Calculated properties

compound & symmetry & system & method & remark & theoretical bandgap [eV] & experimental value \\
\hline
In2Se5 & Cc & uniaxially strained by -1% along [100] & r2SCAN meta-GGA & - & 1.5 & - \\
cesium uranate (Cs2UO4) & I4/mmm & +2.25% biaxial strain in (001), no Poisson relaxation & PBE0+SOC & - & 3.8 & - \\
C3H12GaN & R3m & - & PBEsol+D3(BJ) & - & 5.2 & - \\
CFN & Pmmn & - & GW (G₀W₀@r2SCAN) & - & 10.3 & - \\
Sr2TaNbN2O4 & P4cc & at 2.5 GPa & HSE06 hybrid DFT & - & 2.6 & - \\
C15 Ni2Sc & - & under an applied pressure of 5 GPa & r2SCAN+rVV10 & - & 0.0 & - \\
osmium tetroxide (OsO4) & I-42m & - & HSE06+D3 & - & 4.6 & - \\
CdNO2Ta & P4mm & - & HSE06 hybrid DFT & - & 1.6 & - \\
ordered Ga0.5Al0.5Te0.375Se0.125S0.5 & P3m1 & uniaxially strained by -1.5% along [11-20] & PBEsol0 & - & 2.2 & - \\
F2MnS6 & C2/m & in the ferromagnetic phase & r2SCAN meta-GGA & - & 1.5 & - \\
cobalt pyrovanadate (Co2V2O7) & C2/c & - & HSE12s & - & 3.5 & - \\
ordered InP0.25Sb0.75 & R3m & uniaxially strained by -0.75% along [0001] & DFT-LDA & - & 0.0 & - \\
CoGe2Ti2 & C2/m & under an applied pressure of 15 GPa & DFT (PBEsol) & - & 0.0 & - \\
Mg2N4SbTl & Pmn21 & - & DFT (PBEsol) & - & 0.7 & - \\
SSb2Te2 & P2/m & - & BEEF-vdW & - & 0.4 & - \\
In2AsSb & Cm & - & HSE12s & - & 0.0 & InAs0.50Sb0.50 (alloy, zinc blende, F-43m): band gap 0.11 eV (film, 5 K, magneto-infrared transmission) \\
IrMoO5 & Pmma & - & rVV10 & - & 0.0 & - \\
C10H14O4Pt & P-1 & - & DFT-LDA & - & 2.3 & - \\
GdPd2Si2 & I4/mmm & -4.5% axial strain along [001] at fixed cross-section & HSE03 & - & 0.0 & - \\
Al5PdY & P4/mmm & - & HISS+SOC & - & 0.0 & - \\
MoNb2O8 & Cmm2 & - & DFT (PBEsol) & - & 1.3 & - \\
ordered GaSc0.5Al1.5N2P & Cm & -1% biaxial strain parallel to (001) & HSE06 hybrid DFT & - & 0.8 & - \\
GaHf2Ni4Zn & P312 & - & DFT (PBEsol) & - & 0.0 & - \\
ordered CdS0.2Se0.2Te0.6 & R3m & +1.5% biaxial strain parallel to (0001) & DFT-LDA & doubtful: the gap is so narrow that the bands may be crossed or inverted & 0.1 & - \\